r2SCAN+D4 run on MgSeO4 [I-4], +0.75% biaxial strain in the (001) plane finished: calculated smallest direct gap = 5.022 eV
DFT-HSE06 run on Bi2SiO5 [Cmc21], +2.4% shear strain between [001] and [010] finished: calculated smallest direct gap = 4.017 eV
DFT-PBEsol run on CaO2 [C2/c, No. 15], -1.5% biaxial strain in the (001) plane finished: calculated smallest direct gap = 2.965 eV
LC-ωPBE run on Rb4H2O2BrCl [Pm, No. 6] finished: calculated smallest direct gap = 10.50 eV
DFT-HSE06 run on Cd4SSeTe2 [R3m, No. 160] finished: calculated smallest direct gap = 0.905 eV
HISS run on ZnHg3SeTe3 [Pmm2, No. 25], +0.8% biaxial strain in the (001) plane finished: calculated smallest direct gap = 0.661 eV, energy relative to the unstrained cell = 0.720 meV/atom, mean in-plane stress, positive in tension = 0.489 GPa
DFT-HSE06 run on TaNa2RbSe4 [I-42m, No. 121] finished: calculated smallest direct gap = 2.902 eV
DFT-PBEsol run on HfCa2S4 [I4/mmm, No. 139] (remark: doubtful: the gap is so narrow that the bands may be crossed or inverted) finished: calculated smallest direct gap = 0.494 eV
WC run on GaNaI4 [I-4, No. 82] finished: calculated smallest direct gap = 2.932 eV
ωB97X run on Si [C2/m, No. 12], at 2 GPa finished: calculated smallest direct gap = 5.816 eV; vs lab value: Si (diamond, Fd-3m) at ambient pressure: smallest direct gap = 3.4 eV (approximate)
DFT-PBEsol run on AgAuI2 [C2/m] finished: calculated smallest direct gap = 2.301 eV
HSE12s run on HgNaSbSe4 [I-4, No. 82], on the lattice of NaHgSbS4 finished: calculated smallest direct gap = 2.220 eV
revTPSS run on TiZrO4 [Pmc21, No. 26] finished: calculated smallest direct gap = 3.217 eV; vs lab value: TiZrO4 (alloy, Pbcn): band gap = 3.65 eV (diffuse reflectance at room temperature)
DFT-r2SCAN run on Zn4InGaO7 [P63/mmc], +1% uniaxial strain along [1-100] finished: calculated smallest direct gap = 1.518 eV
r2SCAN0 run on Pb3Se2Te [Imm2, No. 44], on the lattice of Hg3Se2Te finished: calculated smallest direct gap = 1.958 eV
DFT-HSE06 run on GaAl2As3 [Imm2], at 2 GPa finished: calculated smallest direct gap = 2.439 eV
DFT-HSE06 run on Zn2Mg3O5 [I4/mmm, No. 139], +1.8% shear strain between [001] and [100] finished: calculated smallest direct gap = 4.847 eV
DFT-PBEsol run on 2H-SiC [P63mc, No. 186], +1% uniaxial strain along [11-20] finished: calculated smallest direct gap = 3.754 eV; vs lab value: unstrained SiC (cubic, F-43m): smallest direct gap = 6.0 eV (300 K)
DFT-HSE06 run on ZnHg2SnTe4 [P-4m2, No. 115] finished: calculated smallest direct gap = 0.926 eV
DFT-PBEsol run on Ag2Al2TeSe3 [C2] finished: calculated smallest direct gap = 1.013 eV
DFT-PBEsol run on InAl3P3As [Amm2], at 1 GPa finished: calculated smallest direct gap = 1.007 eV
DD-RSH-CAM run on Y2Cs2S3Te [P3m1, No. 156], -3% biaxial strain in the (0001) plane finished: calculated smallest direct gap = 2.443 eV
HSEsol run on BNbO4 [F-43m, No. 216], +1% biaxial strain in the (001) plane finished: calculated smallest direct gap = 6.165 eV
DFT-HSE06 run on Bi2Ca2O7 [P-1, No. 2] finished: calculated smallest direct gap = 2.400 eV